## ZrPCl (No. 115)
HSE results
computed direct band gap: 1.596 eV

## ordered Sn0.75Si0.25S2 (No. 164)
PBE+D3(BJ) results
formation energy: -0.52 eV atom⁻¹

## PbVSSe3 (No. 156)
LDA results
average DOS within approximately ±0.2 eV of the Fermi level: 0.642 states/eV per atom
spin polarization around the Fermi energy: 50.01 %
largest atomic spin magnetic moment: 1.191 Bohr magnetons

## VNbTiN3 (No. 44), [100], [001] shear strain component = +2.25%
GGA-PBEsol results
average DOS within approximately ±0.2 eV of the Fermi level: 0.551 states/eV per atom
energy difference ΔE with respect to the unstrained lattice: 3.805 meV per atom
tangential stress: 5.692 GPa

## zinc-blende ZnS
GW (G0W0 from PBEsol) results
computed energy gap: 3.34 eV
observed: band gap = 3.7 eV (295 K, optical transmission)

## YLaO3 (No. 156)
GW (G0W0 from PBE) results
computed direct band gap: 6.181 eV

## Ge2S2TeSe, freestanding sheet, under an in-plane biaxial strain of +1.6%
GGA-PBE results
computed energy gap: 0.00 eV

## ordered Cd0.5Hg0.5Se (No. 156), uniaxial strain ∥ [1-100]: +2.4%, transverse dimensions constant
GGA-PBE results
energy difference ΔE with respect to the unstrained lattice: 3.016 meV per atom
axial stress under uniaxial loading (tensile positive): 1.466 GPa

## ZrTaCN (No. 25), at a pressure of 4 GPa
MACE-MPA-0 (machine-learned potential) results
volume per atom: 11.8 Å3/atom

## nevskite (BiSe), +1% isotropic strain within the (0001) plane
GFN1-xTB (tight binding) results
energy difference ΔE with respect to the unstrained lattice: 1.192 meV per atom
average of the two in-plane principal stresses (tension taken as positive): 0.714 GPa

## HfTaAlC (P63mc)
PET-OMAD-S (machine-learned potential) results
volume per atom: 15.1 Å3/atom

## GaP (No. 166)
GFN1-xTB (tight binding) results
aggregate shear-wave velocity VS: 3.074 km s⁻¹
θD from the mean sound velocity: 354.8 K
observed: GaP (F-43m): transverse speed of sound = 3.75 km/s; GaP (zincblende, F-43m): Debye temperature = 456 K